Simulation summary

According to WC, a Sc2O3(10-11) slab (R-3c) (d_slab = 8.9 Å) has an electron affinity of 1.98 eV.
In experiments on CaTe (Fm-3m), the electron affinity is 3.53 eV (temperature dependence of conductivity and thermionic emission). According to HSE06, a B1 CaTe(110) slab (d_slab = 6.7 Å) has an electron affinity of 2.67 eV.
At the rev-vdW-DF2 level, a sheet of WMoO6 (Pm) (2 layers) (remark: doubtful) shows an electron affinity of 7.21 eV.
At the r2SCAN level, the (11-20) surface of CuPt-ordered InGaAs2 (R3m) (8.4 Å film) shows an electron affinity of 3.96 eV.
According to PBEsol, an ordered In0.8Al0.2Sb(11-20) slab (R3m) (d_slab = 4.6 Å) has an electron affinity of 3.78 eV.
At the LDA level, a ZnHgSeTe(11-20) slab (R3m) (d_slab = 8.5 Å) shows an electron affinity of 4.34 eV.
At the rev-vdW-DF2 level, a free-standing 2D crystal of alpha-PbO (P4/nmm) (3 monolayers) shows an electron affinity of 2.71 eV.
According to PBE, the (110) surface of NbNO (I41md) (5.6 Å film) has an electron affinity of 4.46 eV.
According to r2SCAN+D3(BJ), a free-standing 2D crystal of CdPbTe2 (R3m) (1-layer-thick film) (remark: doubtful) has an electron affinity of 4.37 eV.
According to rSCAN, the (10-10) surface of LiGaS2 (P-3m1) (18.3 Å film) has an electron affinity of 4.97 eV.
At the WC level, an ordered Sn0.25Si0.25Ge0.5(11-20) slab (R3m) (8.2 Å thick hydrogen-passivated film) shows an electron affinity of 3.39 eV.
According to r2SCAN, the (100) surface of PbSn4Se5 (I4/mmm) (4.2 Å film) has an electron affinity of 3.48 eV.
According to HSE06@PBE, a Ge2Si(100) slab (C2/m) (12.0 Å thick hydrogen-passivated film) has an electron affinity of 3.19 eV.
At the revTPSS level, a sheet of 2H-WSSe (P63mc) (1 layer) (remark: doubtful) shows an electron affinity of 3.31 eV.
According to PBE, a SnNaP(11-20) slab (P63mc) (d_slab = 3.9 Å) has an electron affinity of 3.09 eV.
At the r2SCAN level, an Al3PAsSb(010) slab (Cm) (d_slab = 8.2 Å) shows an electron affinity of 4.25 eV.
At the PBEsol level, an ordered Hf0.5Zr0.5O2(110) slab (I41/a) (d_slab = 3.6 Å) shows an electron affinity of 2.49 eV.
According to PBE+D3(BJ), a sheet of SbGaSe2Te (C2/m) (2 layers) has an electron affinity of 4.69 eV.
According to PBE+D3(BJ), a β-GaInO3(100) slab (d_slab = 12.7 Å) has an electron affinity of 4.98 eV.
According to PBE, a sheet of As2Sb2Se3Te3 (remark: doubtful) has an electron affinity of 4.18 eV.
At the HSE06 level, the (100) surface of BiF3 (Pnma) (9.8 Å film) shows an electron affinity of 2.96 eV.
At the PBEsol level, an AlIn2N3(100) slab (Cmc21) (d_slab = 10.2 Å) shows an electron affinity of 4.40 eV.
According to rev-vdW-DF2, an ordered Ga0.75Al0.25N(11-20) slab (P3m1) (d_slab = 6.3 Å) has an electron affinity of 4.12 eV.
According to HSE06@PBE, a SnHfO4(100) slab (Cmmm) (d_slab = 10.1 Å) has an electron affinity of 5.53 eV.
According to PBE+D3(BJ), a free-standing 2D crystal of B6C3SeS2 (remark: doubtful) has an electron affinity of 3.55 eV.
According to PBE+D2, a sheet of Sn2SSe3 (Pm) (2 layers) (remark: doubtful) has an electron affinity of 5.41 eV.
In the lab, AlN (P63mc) shows an electron affinity of 1.9 eV. According to PBEsol, the (10-10) surface of wurtzite AlN (P63mc) (10.8 Å film) has an electron affinity of 3.07 eV.
In experiments on SiO2 (phase not stated), the electron affinity is 0.9 eV. According to PBE, a (100)-oriented surface of stishovite (SiO2) (d_slab = 8.5 Å) has an electron affinity of 4.08 eV.
At the PBEsol level, a Mg3P2(111) slab (Pn-3m) (d_slab = 6.9 Å) shows an electron affinity of 2.91 eV.
Experimentally, SnS (Pnma) has an electron affinity of 3.65 eV (single crystal, 300 K, XPS and IPES). At the PBE+rVV10L level, an alpha-SnS(010) slab (d_slab = 8.0 Å) shows an electron affinity of 4.05 eV.
When MgO (Fm-3m) is measured, the electron affinity is 1 eV. According to r2SCAN+D4, a B3 MgO(110) slab (d_slab = 4.9 Å) has an electron affinity of 2.45 eV.
According to LDA, a CuPt-ordered In0.5Ga0.5Sb(11-20) slab (d_slab = 4.4 Å) has an electron affinity of 4.03 eV.